DFT results

| formula | symmetry | case | functional | volume [Å³ per atom] | lab value |
|---|---|---|---|---|---|
| AlB2-type NbB2 | P6/mmm | +1% biaxial strain in the (11-20) plane | DFT (PBEsol) | 9.2 | - |
| AsB3N4 | P-43m | - | DFT (PBEsol) | 7.6 | - |
| HgF2 | Fm-3m | -1.6% uniaxial strain along [111] | r2SCAN meta-GGA | 14.3 | unstrained HgF2 (Fm-3m): volume = 14.17 Å³/atom (diffraction) |
| In2GaP2As | I-4m2 | - | DFT (PBEsol) | 24.4 | - |
| zinc-blende cadmium(II) sulfide | - | under an applied pressure of 8 GPa | PET-MAD-S 1.6+D3(BJ) (machine-learned potential) | 22.5 | CdS (F-43m) at ambient pressure: volume = 24.81 Å³/atom (diffraction) |
| rock-salt hafnium monocarbide | - | - | DFT (PBEsol) | 12.2 | - |
| B1 titanium monocarbide | - | biaxially strained by +1.6% in the (110) plane | MEAM (force field) | 11.0 | unstrained TiC (Fm-3m): volume = 10.13 Å³/atom (diffraction) |
| cubic magnesium stannide | - | under an applied pressure of 0.5 GPa | PET-OMAD-S (machine-learned potential) | 25.2 | Mg2Sn (Fm-3m) at ambient pressure: volume = 25.80 Å³/atom (diffraction) |
| wurtzite aluminum nitride | - | +2% uniaxial strain parallel to [11-20] | DFT (PBE) | 10.7 | unstrained AlN (P63mc): volume = 10.43 Å³/atom (diffraction) |
| zinc-blende indium(III) phosphide | F-43m | -1.2% uniaxial strain parallel to [111] | GFN1-xTB (tight binding) | 26.5 | unstrained InP (F-43m): volume = 25.41 Å³/atom (diffraction) |
| α-alane (aluminium hydride) | - | biaxially strained by -1% in the (10-10) plane | r2SCAN meta-GGA | 8.1 | unstrained AlH3 (Pnnm): volume = 9.52 Å³/atom (293 K, diffraction) |
| zinc-blende CdSe | F-43m | - | bond-order (force field) | 27.6 | CdSe (P63mc): volume = 28.05 Å³/atom (diffraction) |
| 3C-gallium(III) phosphide | - | - | DFT (PBE) | 21.2 | volume = 20.24 Å³/atom (diffraction) |
| CaF2-type nickel disilicide | - | - | CHGNet 0.3.0 (machine-learned potential) | 13.1 | volume = 13.17 Å³/atom (diffraction) |
| YSeH | P-6m2 | +1.6% uniaxial strain parallel to [11-20] | r2SCAN meta-GGA | 16.8 | - |
| Li3Sb | Fm-3m | -0.5% uniaxial strain along [111] | r2SCAN meta-GGA | 17.3 | unstrained Li3Sb (Fm-3m): volume = 17.75 Å³/atom (diffraction) |
| sodium hexafluoroantimonate(V) (NaSbF6) | Fm-3m | +3% uniaxial strain parallel to [111] | DFT-LDA | 17.4 | unstrained NaSbF6 (Fm-3m): volume = 17.13 Å³/atom (diffraction) |
| marcasite-type FeSe2 | Pnnm | at 2 GPa | PET-OMat-S (machine-learned potential) | 16.3 | FeSe2 (Pnnm) at ambient pressure: volume = 16.51 Å³/atom (148 K, diffraction) |
| bcc vanadium | - | - | DFT-LDA | 12.6 | volume = 13.78 Å³/atom (diffraction) |
| rock-salt PbTe | Fm-3m | - | revTPSS | 34.2 | volume = 33.60 Å³/atom (diffraction) |
| tetragonal platinum monosulfide | - | -1.5% uniaxial strain parallel to [001] | PET-OMAD-S (machine-learned potential) | 18.3 | unstrained PtS (P42/mmc): volume = 18.36 Å³/atom (diffraction) |
| MgGeN2 | P3m1 | +1.6% biaxial strain in the (0001) plane | PET-MAD-S 1.6 (machine-learned potential) | 12.3 | - |
| alpha-Ta2C | P-3m1 | - | DFT (PBEsol) | 13.6 | volume = 13.77 Å³/atom (293 K, diffraction) |
| GaBP2 | P-4m2 | -0.5% biaxial strain in the (001) plane | DFT (PBEsol) | 15.3 | - |
| MgZnS2 | P-4m2 | - | PET-MAD-S 1.6 (machine-learned potential) | 21.1 | - |
| NiBiSe | P213 | - | DFT-LDA | 18.8 | - |
| cubic cadmium telluride | F-43m | - | DFT (PBE) | 36.3 | volume = 34.01 Å³/atom (diffraction) |
| VNbCN | R3m | - | DFT (PBEsol) | 9.8 | - |
| fluorite calcium fluoride | - | - | WC | 13.4 | volume = 13.59 Å³/atom (diffraction) |
| SiC | P3m1 | - | r²SCAN+D4 | 10.7 | SiC (24-layer polytype, R3m): volume = 10.37 Å³/atom (diffraction) |
| TaAg3 | Pm-3m | - | DFT (PBEsol) | 17.1 | - |
| galena (lead sulphide) | - | under an applied pressure of 1 GPa | LAK | 27.9 | PbS (Fm-3m) at ambient pressure: volume = 25.86 Å³/atom (120 K, diffraction) |